DFT results

Formula & Symmetry & Method & Volume [Å³/atom] & lab value \\
\hline
cubic GaP & - & PET-MAD-S 1.6 (machine-learned potential) & 20.2 & volume 20.24 Å³/atom (diffraction) \\
CaAl2SnO6 & R-3 & SevenNet-0 (machine-learned potential) & 12.7 & - \\
ordered CsCl$_{0.5}$I$_{0.5}$ & R$\bar{3}$m & MACE-MPA-0 (machine-learned potential) & 51.1 & - \\
H$_5$P$_3$O$_{10}$ & P$\bar{1}$ & r2SCAN+D3(BJ) & 8.9 & - \\
Ca$_3$Zn$_6$As$_3$Bi$_2$P & P31m & PBE & 23.3 & - \\
ordered Sc$_{0.25}$Al$_{0.75}$N & Pm$\bar{3}$m & PBEsol & 9.2 & - \\
Ta4CuPt3Al8 & Immm & PBE & 15.8 & - \\
ordered ZnSe$_{0.5}$S$_{0.5}$ & P$\bar{4}$m2 & r²SCAN & 21.1 & - \\
Y4AsPSe3 & P-6m2 & r²SCAN & 27.5 & - \\
LiInSe2 & R3m & PBE & 27.0 & - \\
WSSe & Pm & SevenNet-l3i5+D3(BJ) (machine-learned potential) & 18.6 & - \\
orthorhombic perovskite TaNaO$_3$ & Pnma & PET-OMAD-S (machine-learned potential) & 11.8 & volume 11.74 Å³/atom (diffraction) \\